With PBEsol, we obtain for tetragonal MoNTa (P4/nmm, tetragonal) a mass density of 13.24 g cm⁻³, a nearest-neighbor distance averaged over all atoms of 2.170 angstrom, a lattice parameter along the a axis of 3.068 angstrom, a length of lattice vector c of 7.754 angstrom and a first-shell ⟨d⟩ at the Mo site of 2.159 angstrom. Experiment gives MoNTa (P4/nmm) a = 3.081, c = 7.8 Å (Z phase, filled θ-CuTi type).
Calculations on K2CoI4 (P21/m) (+0.8% biaxial strain in the (001) plane) with SevenNet-l3i5 (machine-learned potential) yield a V/N of 43.6 Å³/atom.
With r2SCAN, we obtain for L21 Fe2SnTi (remark: without LO-TO splitting) a maximum zone-center phonon frequency (no LO-TO splitting) of 278 cm-1.
With MACE-MPA-0+D3(BJ) (machine-learned potential), we obtain for monoclinic B3GaN3P (Cm, monoclinic) a compression modulus of 83 GPa.
Calculations on tetragonal Al3CoCu2 (P4/mmm, tetragonal) with PET-OMat-S (machine-learned potential) (remark: without LO-TO splitting) yield a maximum zone-center phonon frequency (no LO-TO splitting) of 367 cm-1.
Calculations on ZrNbMo2N4 (P2/m) (-1.5% biaxial strain in the (001) plane) with r2SCAN yield a V/N of 10.5 Å³/atom.
With PET-OMat-S (machine-learned potential), we obtain for orthorhombic PbSiSn2 (Pmm2, orthorhombic) a V/N of 33.8 Å³/atom.
With rVV10, we obtain for hexagonal CGeSi2 (P-6m2, hexagonal) (P = 2 GPa) a V/N of 20.1 Å³/atom.
With LDA, we obtain for monoclinic AgS (C2/c, monoclinic) a formation energy of -0.08 eV atom⁻¹.
With MACE-MPA-0 (machine-learned potential), we obtain for full-Heusler AlCo2Cr (+1.5% (111) biaxial strain) a V/N of 11.9 Å³/atom.
With vdW-DF-cx, we obtain for rhombohedral BiInSb2Te6 (R3m, rhombohedral) an electronic DOS in a window of about ±0.2 eV centered on the Fermi energy of 0.062 states/eV per atom.
With r2SCAN, we obtain for tetragonal O6TeW (P4mm, tetragonal) a mass density of 6.254 g cm⁻³, a nearest-neighbor distance averaged over all atoms of 1.858 angstrom, a lattice parameter along the a axis of 5.330 angstrom, a length of lattice vector c of 3.807 angstrom and an average nearest-neighbor distance at the 3-coordinate Te site of 1.880 angstrom.
With GFN1-xTB (tight binding), we obtain for hexagonal ordered Si0.5Ge0.5 (P-6m2, hexagonal) (-1.5% biaxial strain in (10-10), no Poisson relaxation) a lowest q = 0 optical phonon frequency ν_opt (minus sign if imaginary) of 56.53 cm-1.
With Stillinger-Weber (force field), we obtain for rhombohedral ordered CdS0.5Te0.5 (R3m, rhombohedral) a V/N of 29.1 Å³/atom.
Calculations on NiWO4 (P2/c) (+1.5% biaxial strain in the (001) plane) with r2SCAN yield a lattice parameter along the a axis of 4.655 angstrom, a lattice parameter b of 5.748 angstrom, a length of lattice vector c of 4.866 angstrom, a mass density of 7.818 g cm⁻³, a nearest-neighbor distance averaged over all atoms of 1.883 angstrom and a shortest bond length from Ni to its first coordination sphere of 2.034 angstrom. As measured, NiWO4 (monoclinic wolframite, P2/c) has a = 4.599, b = 5.664 Å (300 K, powder XRD, on the paper's own axes).
With HSE06@PBE, we obtain for tetragonal AlNbO6Pb2 (P4/mmm, tetragonal) (uniaxial [110] strain of +3%, laterally clamped) a calculated band-gap energy of 2.48 eV.
Calculations on CdI2-type iron(II) bromide (P-3m1, trigonal) with r2SCAN+rVV10 yield a mass density of 4.875 g cm⁻³, a nearest-neighbor distance averaged over all atoms of 2.604 angstrom, a lattice parameter along the a axis of 3.701 angstrom, a length of lattice vector c of 6.192 angstrom and an average nearest-neighbor distance at the 3-coordinate Br site of 2.604 angstrom. Experiment gives it a density of 4.64 g/cm³ (298 K) and a = 3.776 Å (CdI2-type).
With LDA, we obtain for Ba2BiTaO6 (I4/m) a lattice parameter along the a axis of 5.929 angstrom, a length of lattice vector c of 8.584 angstrom, a mass density of 8.372 g cm⁻³, a nearest-neighbor distance averaged over all atoms of 2.156 angstrom and a longest Ba bond length in the first coordination shell of 2.969 angstrom.
With MACE-MPA-0 (machine-learned potential), we obtain for trigonal Sr2Te6TiV (P-3m1, trigonal) a formation energy of -0.86 eV atom⁻¹.
Calculations on orthorhombic AgNaNiO2 (Cmc2_1, orthorhombic) with r2SCAN yield a net spin moment of 0.00 μB per atom.
Calculations on orthorhombic ordered PbS0.75Se0.25 (Fmmm, orthorhombic) with SevenNet-l3i5 (machine-learned potential) yield a V/N of 27.8 Å³/atom.
Calculations on trigonal ordered Cs0.5Rb0.5I (P-3m1, trigonal) with GW (G0W0 from PBE) yield a calculated minimum direct band gap of 6.084 eV.
With PET-OMat-S+D3(BJ) (machine-learned potential), we obtain for trigonal ordered InTe0.5Se0.25S0.25 (P3m1, trigonal) a formation energy of -0.38 eV atom⁻¹.
Calculations on rhombohedral germanium monosulfide (GeS) (R3m, rhombohedral) (uniaxial strain ε = -1% along [0001]) with PBEsol (remark: doubtful) yield a longest Ge bond length in the first coordination shell of 2.804 angstrom.
Calculations on orthorhombic ordered GaP0.25As0.75 (Amm2, orthorhombic) (uniaxial strain ε = +3.6% along [100]) with SevenNet-l3i5 (machine-learned potential) yield an E_strain of 7.762 meV per atom and a uniaxial stress (tension positive) of 3.033 GPa.
Calculations on trigonal ordered InP0.5Sb0.5 (P3m1, trigonal) with PBEsol yield an electronic DOS in a window of about ±0.2 eV centered on the Fermi energy of 0.062 states/eV per atom.
Calculations on triclinic Ag3F8Li2Mn (P1, triclinic) with r2SCAN yield a net spin moment of 0.29 μB per atom.
Calculations on tetragonal ordered Cs0.5Rb0.5CaCl3 (P4/mmm, tetragonal) with PBEsol (remark: doubtful) yield an orientationally averaged effective hole mass (harmonic average) of 1.754 m_0.
Calculations on tetragonal O6RuSr2Ta (P4/mmm, tetragonal) with MACE-MPA-0 (machine-learned potential) (remark: without LO-TO splitting) yield a maximum zone-center phonon frequency (no LO-TO splitting) of 657 cm-1.
With vdW-DF-C09, we obtain for trigonal ordered PbSe0.5Te0.5 (P3m1, trigonal) a V/N of 39.0 Å³/atom.
With PBEsol, we obtain for SnSi4 (R3m) (+2.4% biaxial strain in the (0001) plane, other dimensions held) (remark: doubtful: the gap is so narrow that the bands may be crossed or inverted) a calculated band-gap energy of 0.07 eV.
Calculations on InGaAl2O6 (Cm) (+3% biaxial strain in the (010) plane) with PBEsol yield a longest O bond length in the first coordination shell of 2.222 angstrom and a relative change in the (010) interplanar spacing of -1.569 %.